Computed values

BEEF-vdW gives LiNbIrTl intermetallic (F-43m) an average volume per atom of 17 A^3/atom.

hybrid DFT (HSE06) predicts that hexagonal close-packed Ru (+2% axial strain in the [1-100] direction) has an average volume per atom of 13 A^3/atom. Experimentally, unstrained Ru (P63/mmc) has a volume of 13.57 Å³/atom (diffraction).

SevenNet-l3i5 (machine-learned potential) predicts that hexagonal Pd2Ge (+3% equibiaxial strain in (0001)) has an average volume per atom of 15 A^3/atom.

DFT (r2SCAN) gives Al3GaN3P (Cm) (-1.5% equibiaxial strain in (010)) an average volume per atom of 13 A^3/atom.

PET-OMat-S (machine-learned potential) gives In4N2PAs (P3m1) an average volume per atom of 22 A^3/atom.

DFT-PBEsol predicts that Li3P (lithium phosphide) (Pm-3n) has an average volume per atom of 13 A^3/atom. Experimentally, Li3P (P63/mmc) has a volume of 14.63 Å³/atom (167 K, diffraction).

OFR2 predicts that CdHg4Zn3S8 (cadmium mercury zinc sulfide) (P3m1) has an average volume per atom of 23 A^3/atom.

DFT-PBEsol predicts that Cd4Al intermetallic (Immm) has an average volume per atom of 20 A^3/atom.

MACE-MPA-0 (machine-learned potential) gives Cd4Zn2Al intermetallic (I4/mmm) (remark: doubtful: it relaxed to a cell whose proportions differ from the given one's by over 8%) an average volume per atom of 21 A^3/atom.

PET-OMat-S+D3(BJ) (machine-learned potential) gives LaSbO4 (C2/c) (remark: doubtful) an average volume per atom of 14 A^3/atom.

PET-OMat-S (machine-learned potential) predicts that Hg2ZnCdSTe3 (Amm2) (-0.8% equibiaxial strain in (001)) has an average volume per atom of 32 A^3/atom.

OFR2 gives Cu2TlAlS4 (copper thallium aluminum sulfide) (I-42m) an average volume per atom of 20 A^3/atom.